We ran PBEsol on trigonal Cd5ZnSe4Te2 in No. 156 (remark: without LO-TO splitting) and found that its top optical phonon is 216 cm-1.
When tetragonal MnFe3Co intermetallic in No. 107 is calculated with PBEsol (remark: doubtful: the cells may be in different spin or electronic states, so their differences needn't come from the stated change), the net moment is 1.9 μB/atom.
We ran r²SCAN on rhombohedral Ti4CrN5 (titanium chromium nitride) in No. 166 and found that its density of states within about 0.2 eV of the Fermi level is 0.365 states/eV per atom, its spin polarisation near the Fermi level is -12.05 % and its largest spin moment on one atom is 2.630 μB.
When cubic CrRu3 intermetallic in No. 221 is calculated with MACE-MPA-0 (machine-learned potential), the shear modulus (Hill average) is 147.6 GPa, the Young's modulus (Hill average) is 373.8 GPa, the elastic constant C11 is 403.3 GPa, the elastic constant C12 is 197.5 GPa, the elastic constant C44 is 188.0 GPa and the Poisson's ratio (Hill average) is 0.266.
When cubic PdTe (palladium telluride) in No. 225 is calculated with r2SCAN-L, the energy of formation is -0.3 eV/atom. When PdTe (P63/mmc) is measured, the formation enthalpy is -9 kcal/mol (298 K).
When cubic TiNbZn4 intermetallic in No. 216 is calculated with r²SCAN, the volume is 15 Å³/atom.
We ran BEEF-vdW on B2 VRu and found that its volume is 14 Å³/atom. In the lab, it shows a volume of 13.37 Å³/atom (diffraction).
When tetragonal Nb4FeIr3 intermetallic in No. 139 is calculated with r2SCAN-L (remark: doubtful: it includes the strain energy of another functional's geometry), the energy of formation is -0.3 eV/atom.
When Na2AlH5 in P4/mmm is calculated with SCAN, the calculated band gap is 2.4 eV.
When tetragonal CoCu5Ni2 intermetallic in No. 139 is calculated with PBEsol, the bulk modulus is 188 GPa.
When tetragonal RbKHfCl6 (rubidium potassium hafnium chloride) in No. 82 is calculated with r²SCAN, the calculated band gap is 4.7 eV.
When AlGa4NAs4 in R3m is calculated with PET-OMAD-S (machine-learned potential), the energy of formation is -0.3 eV/atom.
When Y2SnC in P63/mmc (-3.6% uniaxial strain along [11-20]) is calculated with optB88-vdW, the density of states within about 0.2 eV of the Fermi level is 0.392 states/eV per atom.
We ran PBEsol+D3(BJ) on triclinic C22H24S2 in No. 2 and found that its calculated band gap is 2.8 eV.
We ran HSE06 on monoclinic MgCdZn4O6 (magnesium cadmium zinc oxide) in No. 8 and found that its mean distance from the O site to its 4 nearest neighbours is 2.022 Å.
We ran HSE06+D3 on trigonal Mo2W2S7Te in No. 156 ([11-20] axis strained uniaxially by +1.6%) and found that its volume is 19 Å³/atom.